DFT (PBEsol) predicts that rutile germanium(IV) oxide (biaxially strained by +1% in the (001) plane) has a unit-cell edge length a of 4.475 angstrom, a lattice parameter c of 2.868 angstrom, a crystal density of 6.050 g/cm3, a mean distance to the closest neighbouring atom of 1.883 angstrom, a d_min(Ge–first shell) of 1.883 angstrom and a maximum distance from Ge to its first-shell neighbors of 1.943 angstrom. As measured, unstrained GeO2 (P42/mnm) has a = 4.396 Å (298 K, X-ray powder diffraction). As measured, unstrained GeO2 (α, tetragonal, P42/mnm) has a density of 6.239 g/cm³ (293 K).
DFT (PBEsol) predicts that Zr4C3N in Pm-3m, No. 221 has a calculated band gap of 0.00 eV.
DFT (PBEsol) predicts that KTlO2 in R-3m has a calculated band gap of 0.96 eV.
DFT (PBEsol) gives purple plague (AuAl2) in Fm-3m (+1% biaxial strain in the (001) plane) a crystal density of 7.649 g/cm3, a mean distance to the closest neighbouring atom of 2.606 angstrom, a d_min(Al–first shell) of 2.606 angstrom, a maximum distance from Al to its first-shell neighbors of 2.606 angstrom and a lattice strain Δd/d0 of the (001) planes of -1.257 %. As measured, unstrained AuAl2 (C1, Fm-3m) has a density of 7.5 g/cm³.
DFT (PBEsol) predicts that InBN2 in P-4m2, No. 115 (biaxially strained by -3% in the (001) plane) has a mean atomic volume of 9.5 Å³ per atom.
PBEsol+D3(BJ)+U predicts that Zn2STe in P-4m2 has a calculated direct band gap of 1.114 eV.
DFT (PBEsol) gives TaTi2C2N in P-3m1, No. 164 a B0 of 299 GPa.
DFT (PBEsol) predicts that AlB3N4 in P-43m, No. 215 (under +2.25% shear between [110] and [001]) has a longitudinal sound speed in the polycrystalline material of 13.63 km s⁻¹, a transverse acoustic velocity vT in polycrystalline form of 8.410 km s⁻¹ and a θD from the mean sound velocity of 1446 K.
DFT (r2SCAN) gives zinc-blende ZnS in F-43m, No. 216 (biaxially strained by +0.8% in the (001) plane) a harmonic average of the effective mass of holes over crystal directions of 0.399 m0, an E(ε) − E(0) of 0.655 meV per atom and an average of the two in-plane principal stresses (tension taken as positive) of 0.687 GPa. When unstrained ZnS (zincblende, F-43m) is measured, the hole mass is 0.59 m_e (300 K).
DFT (PBEsol) gives intermetallic TaNb3 in P4/mmm, No. 123 a D(E) averaged from about 0.2 eV below to about 0.2 eV above EF of 1.474 states/eV per atom, a mean Fermi speed of 4.857 10⁵ m/s, an unscreened plasma energy averaged over polarisation directions of 8.704 eV, a Drude plasma frequency for light polarized in the basal plane of 8.652 eV, a c-axis unscreened plasma energy of 8.806 eV and an orientationally averaged ρλ figure of merit of 4.212 10⁻¹⁶ Ω m².
WC gives titanium(II) bromide in Fm-3m, No. 225 a largest on-site spin moment of 1.477 μB.
PET-OMAD-S (machine-learned potential) predicts that SnSiO4 in I41md, No. 109 has a B0 of 212 GPa.